Crystal & Symmetry & Case & expt. & Method & Remark & Result \\
\hline
Ag$_3$MnF$_7$ & - & (010) slab, thickness ≈ 11 Å, indices referred to the ordered cell, Cu substituted for the outermost Ag & - & vdW-DF2 & - & electron affinity 6.46 eV \\
In$_4$GaTe$_4$Se & Imm2, no. 44 & - & - & mBEEF & - & density of states within about 0.4 eV of the Fermi level 0.417 states/eV per atom \\
Zn4Al & - & (10-11) film, about 10 Å thick ({733} on the underlying cubic axes), with Li for the outermost Zn & - & PBEsol & - & work function 3.52 eV \\
TaNi$_6$Zn & P-6m2, no. 187 & neutral Zn-on-Ni antisite defect (site 1 of 2), 24 atoms/cell & - & HSE06 & doubtful: the average over energy may be far from the value at the Fermi level itself, and can even change the other way & density of states within about 0.4 eV of the Fermi level 0.312 states/eV per atom \\
W$_3$Mo$_3$Cr$_2$N$_8$ & P3m1, no. 156 & Sb incorporated on the Mo sublattice (site 3 of 3), dopant: Sb, 16.7% & - & optB86b-vdW & - & density of states within about 0.4 eV of the Fermi level 0.481 states/eV per atom \\
lithium hexatitanate (Li$_2$Ti$_6$O$_{13}$) & C2/m, no. 12 & N incorporated on the O sublattice (site 2 of 7), dopant: N, 3.85% & undoped Li2Ti6O13 (C2/m): band gap 3.52 eV (powder) & HSE06 & doubtful & calculated widest gap near the Fermi level 2.118 eV \\
Co3Cu5 & R-3m & (11-20) surface, 6.2 Å film & - & PBEsol & doubtful & spin polarisation near the Fermi level -60.88 % \\
HfCo$_2$P$_2$ & P-3m1, no. 164 & - & - & r2SCAN & - & lattice constant a 3.648 Å; lattice constant c 5.931 Å; density 8.702 g/cm³; mean distance to the nearest neighbour 2.266 Å; shortest distance between two atoms 2.170 Å \\
CuSbSnS4 & Imma & neutral H interstitial, 28-atom cell, from the pure elements & - & HSE06 & doubtful: it includes the strain energy of another functional's geometry & formation energy 0.57 eV \\
M-gadolinium orthoniobate & - & (010) face, slab thickness = 16.5 Å & - & HISS & - & largest spin moment on one atom 6.937 μB \\
InRhO$_3$ perovskite & - & (100) face, slab thickness = 10.8 Å & - & HISS & - & ionization energy 6.67 eV \\
FeWO$_4$Cl & P4/nmm, no. 129 & freestanding sheet, 1-layer & - & HISS & not the ground state & electron affinity 5.65 eV \\
Ca$_3$Mg$_3$In$_2$Ga & - & (10-10) slab, thickness ≈ 14 Å, indices referred to the ordered cell, Ba substituted for the outermost Ca & - & HISS & doubtful & density of states within about 0.2 eV of the Fermi level 0.487 states/eV per atom \\
Sc2RuZn2 & I4/mmm & (110) surface, 6.8 Å film & - & PET-MAD-S 1.6 (machine-learned potential) & - & surface energy 1.52 J/m2 \\
Zr$_2$WMo$_3$ & R-3m, no. 166 & Ti incorporated on the W sublattice, 1/4 substitution & - & r2SCAN & - & density of states within about 0.4 eV of the Fermi level 0.629 states/eV per atom \\
tetragonal zirconium oxide & - & Pd incorporated on the Zr sublattice, 1/16 substitution & - & OFR2 & doubtful: it includes the strain energy of another functional's geometry & substitution energy 10.30 eV \\
Co2HfCSi & Cmcm & - & - & r2SCAN & - & density of states within about 0.4 eV of the Fermi level 0.693 states/eV per atom \\
L12 CrPt$_3$ & Pm-3m, no. 221 & Co incorporated on the Cr sublattice, 1/8 substitution & - & PBEsol & - & density of states within about 0.4 eV of the Fermi level 1.206 states/eV per atom; spin polarisation near the Fermi level 38.26 %; largest spin moment on one atom 2.714 μB \\
Ti$_3$Si$_5$C$_8$ & P3m1, no. 156 & P incorporated on the Si sublattice (site 1 of 5), dopant: P, 5% & - & BLYP & doubtful & net spin moment of the cell 0.009 μB; largest spin moment on one atom 0.004 μB \\
Y$_5$Te & P4/mmm, no. 123 & (110) face, slab thickness = 5.4 Å & - & PET-OMat-S (machine-learned potential) & - & surface energy 0.66 J/m2 \\
SrNiH6 & R-3m & (11-20) surface, 9.3 Å film & - & HSE06 & - & ionization energy 6.26 eV \\
Cd$_5$ZnSe$_5$Te & P3, no. 143 & neutral missing Cd atom (site 1 of 3), 36 atoms/cell & - & HSE06 & doubtful: the run may have ended in a false, metastable or unconverged electronic or spin state & calculated widest gap near the Fermi level 1.457 eV; calculated gap between filled and empty levels 0.000 eV \\
Sn$_5$S$_6$ & C2/m, no. 12 & (010) face, slab thickness = 11.2 Å & - & r2SCAN+D3(BJ) & - & ionization energy 5.01 eV \\
RuPtO$_4$ & P2$_1$/c, no. 14 & (010) face, slab thickness = 6.7 Å & - & r2SCAN & - & surface energy 1.83 J/m2 \\
Mg2C3 & Pnnm & - & - & optB88-vdW & - & calculated widest gap near the Fermi level 1.718 eV; calculated gap between filled and empty levels 1.718 eV \\
BaIn$_2$Ir$_4$Sn$_4$ & I-42m, no. 121 & As incorporated on the Sn sublattice, 1/12 substitution & - & r2SCAN & - & calculated gap between filled and empty levels 0.000 eV \\
CrRh$_4$ & I4/m, no. 87 & (110) face, slab thickness = 4.2 Å & - & PBEsol & - & surface energy 3.06 J/m2 \\
Ti3Bi & C2 & neutral Ti interstitial, 32-atom cell, Ti-rich & - & r2SCAN & - & formation energy 1.68 eV \\
MgHfZrZn & P4mm, no. 99 & (110) face, slab thickness = 4.4 Å & - & HISS+SOC & - & density of states within about 0.2 eV of the Fermi level 1.004 states/eV per atom \\
delta-Pd2Al3 & P-3m1 & (11-20) surface, 6.3 Å film & - & HSE06 & doubtful: it includes the strain energy of another functional's geometry & surface energy 1.49 J/m2 \\
BaPt2Sb2 & C2/m & neutral Pt vacancy (next to 1 Pt and 4 Sb), 40-atom cell, from the pure elements & - & OFR2 & doubtful: it includes the strain energy of another functional's geometry & formation energy 0.54 eV \\
PdNi$_5$ & P-3m1, no. 164 & - & - & MVS & - & net magnetic moment 0.70 μB/atom \\